Simulation summary

S2 W1 (space group P6₃/mmc); PBEsol0; calculated bandgap energy 2.09 eV; vs measured: band gap = 1.35 eV (2H, bulk)
A15 V₃Ga (space group Pm3̄n); r²SCAN; calculated bandgap energy 0.00 eV; vs measured: band gap = 0 eV (a metal, no gap)